First-principles data

We ran GLLB-SC on ordered Ga1.5Al0.5O3 (space group Cm, #8) (pressure: 2 GPa) and found that its theoretical direct gap Eg,dir is 5.036 eV. In the lab, Ga1.5Al0.5O3 (alloy, monoclinic beta, C2/m) shows a band gap of 5.15 eV (film, XPS energy loss onset).

When ZrO2 (space group P42/nmc) (at 6 GPa) is calculated with GGA-PBE, the theoretical direct gap Eg,dir is 4.178 eV. As measured, ZrO2 (tetragonal, P42/nmc) has a smallest direct gap of 5.87 eV (film, nanostructure, 5 nm layers in Al2O3 nanolaminate, Al2O3 absorption subtracted, optical transmission and reflection).

We ran HSE06@PBE on AlGa5P6 (space group Cm, #8) ((100) in-plane biaxial strain of -1%) and found that its theoretical direct gap Eg,dir is 2.423 eV.

When 19H-SiC (space group P3m1) (-2.4% biaxial strain in the (0001) plane) is calculated with GFN1-xTB (tight binding), the theoretical direct gap Eg,dir is 3.026 eV. Experiment gives unstrained SiC (cubic, F-43m) a smallest direct gap of 6.0 eV (300 K).

We ran r²SCAN on GaAlSb2 (space group P-4m2) and found that its theoretical direct gap Eg,dir is 0.994 eV.

We ran HSE06@PBE on Ga3PAs2 (space group Imm2, #44) and found that its theoretical direct gap Eg,dir is 1.340 eV.

We ran GGA-PBEsol on strontiofluorite (SrF2) and found that its theoretical direct gap Eg,dir is 6.947 eV.

We ran GGA-PBE on Cd2InGaO5 (space group P63/mmc, #194) (cell parameters taken from Zn2InGaO5) and found that its theoretical direct gap Eg,dir is 0.632 eV.

We ran PBE0 on Sc3Al2InN6 (space group C2/m, #12) ((001) in-plane biaxial strain of +3%) and found that its theoretical direct gap Eg,dir is 2.687 eV.

We ran LDA on Cu6In3Al2GaO12 (space group P-31m, #162) (under biaxial strain of +2% in the (0001) plane, other dimensions fixed) and found that its theoretical direct gap Eg,dir is 0.561 eV.

We ran revPBE on PtZnSe2 (space group C2/m, #12) and found that its theoretical direct gap Eg,dir is 0.991 eV.

When zinc-blende InP (space group F-43m) (+1% biaxial strain in the (001) plane) is calculated with HSE06@PBE, the theoretical direct gap Eg,dir is 0.951 eV. In the lab, unstrained InP (sphalerite, F-43m) shows a band gap of 1.35 eV (at Γ).

We ran PBE+D3 on Bi4PO4I (space group C2/m, #12) and found that its theoretical direct gap Eg,dir is 0.217 eV.

When ordered W0.5Mo0.5SSe (space group P3m1, #156) ((0001) in-plane biaxial strain of +1%) is calculated with HSE06@PBE, the theoretical direct gap Eg,dir is 1.549 eV. In experiments on W0.5Mo0.5SSe (alloy, P63/mmc), the optical gap is 1.74 eV (nanostructure, UV-Vis absorbance).

When BaPbZr2O6 (space group Amm2, #38) is calculated with HSE06@PBE, the theoretical direct gap Eg,dir is 5.282 eV.

When rhombohedral BiAlO3 (space group R3c) (+2% biaxial strain in the (0001) plane) is calculated with GGA-PBE, the theoretical direct gap Eg,dir is 2.996 eV.

We ran r²SCAN on cubic K2SnCl6 (space group Fm-3m, #225) (+1% axial strain in the [111] direction) and found that its theoretical direct gap Eg,dir is 2.987 eV.

We ran LAK on Ge3C2S2 (space group P3, #143) ((0001) in-plane biaxial strain of +3%) (remark: doubtful: the gap is so narrow that the bands may be crossed or inverted) and found that its theoretical direct gap Eg,dir is 0.357 eV.

We ran HSE06 on SrAgAs (space group P63/mmc) and found that its theoretical direct gap Eg,dir is 0.284 eV.

When CaMgZnN2 (space group P2/c, #13) is calculated with PBE0, the theoretical direct gap Eg,dir is 3.121 eV. As measured, CaMgZnN2 (alloy, P-3m1) has a band gap of 2.45 eV (300 K, band-to-band photoluminescence peak).

When Cs3LuBr6 (space group Fm-3m, #225) (pressure: 1 GPa) is calculated with PBE0@PBE, the theoretical direct gap Eg,dir is 6.100 eV.

When ordered Sc0.75In0.25N (space group R-3m, #166) is calculated with GGA-PBEsol, the theoretical direct gap Eg,dir is 1.578 eV.

We ran HSE06@PBE on HfO2 (space group P3121) (+4.5% shear strain between [11-20] and [1-100]) and found that its theoretical direct gap Eg,dir is 6.114 eV. As measured, unstrained HfO2 (phase not stated) has a smallest direct gap of 5.9 eV.

When SnPtS4 (space group P-3m1) (+2.25% biaxial strain in the (0001) plane, other dimensions held) is calculated with GW (G0W0@PBE), the theoretical direct gap Eg,dir is 1.814 eV.

We ran HSE06 on a 2D slab of ZrAsBr and found that its theoretical direct gap Eg,dir is 2.663 eV.

When ordered GeS0.25Se0.5Te0.25 (space group Pm, #6) is calculated with LDA, the theoretical direct gap Eg,dir is 0.665 eV.

When MgSiNSb (space group P3m1, #156) (uniaxial [0001] strain of +2%, laterally clamped) is calculated with revPBE, the theoretical direct gap Eg,dir is 0.178 eV.

We ran rev-vdW-DF2 on PbZnS2 (space group P-6m2, #187) (cell parameters taken from SnZnS2) and found that its theoretical direct gap Eg,dir is 1.086 eV.

When ordered Ga0.75Al0.25As (space group Amm2, #38) (+6.75% shear deformation between [100] and [010]) is calculated with revPBE+D3(BJ), the theoretical direct gap Eg,dir is 0.629 eV. Measurements on Ga0.75Al0.25As (alloy, F-43m) find a band gap of 1.81 eV (film, 300 K, direct, reflectivity).

When ordered In0.4Ga0.2Al0.4N (space group R3m, #160) is calculated with GGA-PBEsol, the theoretical direct gap Eg,dir is 0.715 eV.

When YSc2AlN4 (space group I-4m2, #119) ((001) in-plane biaxial strain of -0.75%) is calculated with GGA-PBEsol, the theoretical direct gap Eg,dir is 0.278 eV.

When BaSrZr2O6 (space group Fm-3m) (at 16 GPa) is calculated with HSE06@PBE, the theoretical direct gap Eg,dir is 5.317 eV.